DFT results

r2SCAN gives cesium lead tribromide (CsPbBr3) (I4/mcm) an energy difference ΔE with respect to the Pnma phase of 5.10 meV atom⁻¹.
PBEsol gives CoRuNi2Ge4 (Pm) (-2.4% [010] uniaxial strain) an a-axis length of 5.610 angstrom, a unit cell dimension b of 3.097 angstrom, a c-axis length of 6.121 angstrom, a crystallographic density D_x of 8.867 g/cm^3, an average nearest-neighbor distance of 2.357 angstrom and a shortest Co–X distance (X in the first shell) of 2.354 angstrom.
PET-OMAD-S (machine-learned potential) predicts that GaAl3N4 (P3m1) has an atomic volume of 10.7 A^3/atom.
AM05 predicts that manganese phosphorus trisulfide (MnPS3) (C2/m) (+2% (001) biaxial strain) has a calculated energy band gap of 1.03 eV. In experiments on unstrained MnPS3 (C2/m), the band gap is 3.0 eV.
LDA gives Co9PtNi2 (P4/mmm) (remark: doubtful: it includes the strain energy of another functional's geometry) a heat of formation of 0.01 eV/atom.
PW91 predicts that frankdicksonite (barium fluoride) (-2% (110) biaxial strain) (remark: without LO-TO splitting) has a highest Γ-point phonon frequency of 252 cm⁻¹. In the lab, unstrained BaF2 (fluorite, Fm-3m) shows a highest zone-centre phonon of 240.9 cm⁻¹ (single crystal, 300 K, Raman spectroscopy).
MACE-MPA-0+D3(BJ) (machine-learned potential) predicts that Sn3ZnO4 (Pmm2) (-1.5% biaxial strain in the (001) plane) has an energy relative to the unstrained structure of 3.600 meV atom⁻¹ and an average in-plane stress (σ_xx + σ_yy)/2 (tensile > 0) of -2.142 GPa.
PBEsol gives Mo3Al5 (Pmmm) a crystallographic density D_x of 5.901 g/cm^3, an average nearest-neighbor distance of 2.650 angstrom, an a-axis length of 3.564 angstrom, a unit cell dimension b of 4.130 angstrom, a c-axis length of 8.082 angstrom and a mean bond length between the Mo site and its 12 nearest neighbours of 2.779 angstrom.
PBEsol predicts that NbCrGe (P-62m) (+3% uniaxial strain along [0001]) has a DOS within ~0.2 eV of E_F of 0.611 states/eV per atom, an energy relative to the unstrained structure of 6.143 meV atom⁻¹ and a uniaxial tensile stress (negative in compression) of 4.702 GPa.
LAK gives barium indium tantalate (Ba2InTaO6) (P4/mmm) (-1.5% biaxial strain parallel to (110), zero out-of-plane strain) a calculated direct band gap of 2.481 eV.
MACE-MPA-0 (machine-learned potential) gives Cr2O3 (R-3c) (-2.25% uniaxial strain along [0001]) an atomic volume of 10.2 A^3/atom. In the lab, unstrained Cr2O3 (R-3c) shows a volume of 9.64 Å³/atom (diffraction).
PET-OMat-S (machine-learned potential) predicts that CdZnS2 (R3m) (+3.38% shear strain between [11-20] and [1-100]) has an energy relative to the unstrained structure of 2.196 meV atom⁻¹ and a shear component of the stress tensor of 0.893 GPa.
BLYP gives ZrTiN2 (R-3m) an atomic volume of 11.3 A^3/atom.
PBEsol gives chromium mononitride (CrN) (P6_3/mmc) a DOS within ~0.2 eV of E_F of 0.677 states/eV per atom.
PBE predicts that LiAgSbNi3O8 (R3m) has a DOS within ~0.4 eV of E_F of 0.383 states/eV per atom, a spin polarisation near the Fermi level of 86.76 % and a largest local magnetic moment (spin contribution) of 0.808 μ_B.
r2SCAN gives VNb2TaO8 (Cmm2) (-0.5% (001) biaxial strain) a longest V bond length in the first coordination shell of 2.094 angstrom and a strain along the (001) plane normal of 0.458 %.
MACE-MPA-0 (machine-learned potential) predicts that a sheet of SnS2 (+1% uniaxial strain along a shortest lattice vector) (remark: without LO-TO splitting) has a highest Γ-point phonon frequency of 317 cm⁻¹.
PBEsol gives ScInN2 (R-3m) (remark: without LO-TO splitting) a highest Γ-point phonon frequency of 580 cm⁻¹.
PBE gives orthorhombic perovskite scandium aluminate (+1.2% (001) biaxial strain) an energy relative to the unstrained structure of 3.163 meV atom⁻¹ and an average in-plane stress (σ_xx + σ_yy)/2 (tensile > 0) of 4.680 GPa.
PET-OMat-S (machine-learned potential) predicts that Ag5CuGaSn (Pmm2) (at 7.5 GPa) has an atomic volume of 16.4 A^3/atom.
PBEsol gives hcp palladium (remark: without LO-TO splitting) a highest Γ-point phonon frequency of 227 cm⁻¹.
PBE gives Ta3CN2 (R32) a DOS within ~0.2 eV of E_F of 0.441 states/eV per atom.
r2SCAN+rVV10 gives lead tetrafluorostannate (PbSnF4) (C222_1) (relaxed from C2221 variant 1) a heat of formation of -2.50 eV/atom.
r2SCAN predicts that MnCo7 (Cmm2) has a DOS within ~0.2 eV of E_F of 0.889 states/eV per atom, a spin polarisation near the Fermi level of -69.91 % and a largest local magnetic moment (spin contribution) of 3.379 μ_B.